Formula	Space group	System	Method	Calculated band gap [eV]	measured
A15 trichromium silicide	-	-	HSE06 hybrid DFT	0.0	band gap 0 eV (A15, metallic, no gap)
hexagonal yttrium monoaluminate	P63/mmc, No. 194	based on the r2SCAN crystal structure	r2SCAN0	6.5	-
Cu2SnS3	Cc	on the r2SCAN structure	HSE06 with spin-orbit coupling	0.6	-
Ag7PbP3S12	P21/c, No. 14	based on the r2SCAN crystal structure	CAM-B3LYP	5.4	Ag7PbP3S12 (monoclinic): band gap 2.09 eV
spinel CdCr2S4	Fd-3m	-	HSEsol	1.8	optical gap 1.57 eV (spinel, optical measurements)
rock-salt europium monoselenide	-	-	HSE06 hybrid DFT	0.9	band gap 1.8 eV (298 K)
pyrophanite (MnTiO3)	R-3	on the r2SCAN+U structure	PBE0	4.3	-
CdI2-type manganous iodide	-	at the r2SCAN+U+rVV10 geometry	LAK	2.3	MnI2 (P-3m1): band gap 4.4 eV (film, 1 layer, scanning tunnelling microscopy and spectroscopy)